Calculated properties

Q: What does TPSS give for LiRuN in P63mc (+2.4% biaxial strain in the (0001) plane, other dimensions held)?
A: The computed band gap is 0.35 eV.

Q: What does PBEsol give for the tungsten molybdenum nitride WMo3N4 in #10 (uniaxial strain ∥ [010]: +0.5%)?
A: The computed band gap is 0.00 eV.

Q: What does PBE give for PbGeCSi in #156 (-3.6% (0001) biaxial strain, out-of-plane dimension fixed)?
A: The computed band gap is 0.00 eV.

Q: What does PBEsol give for the lutetium copper silicide LuCu2Si2 in #139 (in the unit cell of CaCu2Si2)?
A: The DOS within ~0.2 eV of EF is 0.241 states/eV per atom, the orientationally averaged unscreened plasma frequency is 5.272 eV, the unscreened plasma energy in the basal plane is 5.196 eV, the c-axis Drude plasma frequency is 5.419 eV, the directionally averaged resistivity–mean free path product is 14.90 10⁻¹⁶ Ω m² and the resistivity–mean free path product in the basal plane is 16.10 10⁻¹⁶ Ω m².

Task: estimate the PBE result for Zn3S2Se in #156 (+2.4% (11-20) biaxial strain, out-of-plane dimension fixed) (remark: doubtful).
Answer: static relative permittivity 10.8

Q: What does revPBE+D3(BJ) give for fcc Al (relaxed from fcc)?
A: The C44 is 46.97 GPa.
Measurements on it find a C44 of 28 GPa (fcc, single crystal, 300 K, literature measurements).

Q: What does MACE-MPA-0+D3(BJ) (machine-learned potential) give for fluoroperovskite CaCsF3 (biaxially strained by +1% in the (001) plane)?
A: The elastic strain energy is 1.220 meV/atom and the mean in-plane stress (negative in compression) is 1.012 GPa.

Q: What does Stillinger-Weber (force field) give for ZnCdSeTe in #25 (biaxially strained by -2% in the (001) plane)?
A: The mean atomic volume is 27.5 Å^3/atom.